Calculated properties

[HSE06] Sr5NbN5 (Pbcm, #57): static dielectric constant ε0 = 16.7
[r2SCAN+rVV10] Bi2AcO4Cl (P4/mmm, #123): static dielectric constant ε0 = 38.7
[HSE06] Al(SO4)F (Pna21, #33): static dielectric constant ε0 = 5.6
[r2SCAN] Ra3BaO4 (P-6m2, #187): static dielectric constant ε0 = 36.5
[PBEsol+U] Mg4Mn5(AsO4)6 (P21/c, #14): static dielectric constant ε0 = 7.9
[PBE+U] α-Sr2CrO4 (I4/mmm, #139): static dielectric constant ε0 = 31.0
[r2SCAN] CaBr2 (C2/c): static dielectric constant ε0 = 5.5
[r2SCAN+rVV10] (C2H8N)2(Br2)Br2 (C2/m, #12): static dielectric constant ε0 = 8.9
[r2SCAN] CdBe4Te5 (I-4, #82): static dielectric constant ε0 = 9.0
[r2SCAN] potassium yttrium sulfate (C2, #5): static dielectric constant ε0 = 6.6
[r2SCAN] silver cyanide (R3m, #160): static dielectric constant ε0 = 4.9; vs expt.: static permittivity = 5.6 (293 K)
[r2SCAN] hafnium silicate (I41/amd, #141): static dielectric constant ε0 = 11.6; vs expt.: static permittivity = 9.71 (powder, LCR meter at 1 MHz)